DFT results

Task: estimate the EAM (force field) result for CuAg (space group No. 123).
Answer: average volume per atom 14.6 Å^3/atom

Task: estimate the r²SCAN result for hcp Mg (space group P63/mmc) (+2% biaxial strain in the (0001) plane).
Answer: average volume per atom 23.2 Å^3/atom
Measurements on unstrained Mg (P63/mmc) find a volume of 23.24 Å³/atom (diffraction).

Q: What does PET-MAD-S 1.6 (machine-learned potential) give for W₃GeSi₅ (space group No. 42) (+4.5% biaxial strain in the (001) plane)?
A: The average volume per atom is 14.7 Å^3/atom.

Q: What does GGA-PBEsol give for TaC (space group No. 156)?
A: The average volume per atom is 13.7 Å^3/atom.
Experimentally, TaC (Fm-3m) has a volume of 11.04 Å³/atom (diffraction).

Task: estimate the DFT-LDA result for SnCdSeTe (space group No. 46).
Answer: average volume per atom 26.4 Å^3/atom

Q: What does optB88-vdW give for Mg₄STe₃ (space group No. 115)?
A: The average volume per atom is 31.2 Å^3/atom.

Q: What does GGA-PBE give for Au₂Pd₇Cr₃ (space group No. 59)?
A: The average volume per atom is 15.4 Å^3/atom.

Task: estimate the MACE-MPA-0+D3(BJ) (machine-learned potential) result for TiSiC₂ (space group No. 156) (+1.5% biaxial strain in the (0001) plane).
Answer: average volume per atom 11.5 Å^3/atom